O6ScSr2Ta (Fm-3m, #225) by PBEsol → electron effective mass 0.53 m_0
AsKSn (P63mc, #186), (10-10) slab, d_slab = 7.1 Å by LDA → ionization potential 3.3 eV
PdPb2 (I4/mcm), (101) surface, 4.4 Å film by PBEsol → density of electronic states g(E) within roughly 0.2 eV on either side of the Fermi level 0.471 states/eV per atom
boron nitride (P-6m2, #187), 2D form, 1L by HSE03 → calculated bandgap 5.5 eV; vs experiment: BN (P-6m2): optical gap 5.83 eV (film, 1 layer, UV-vis absorption)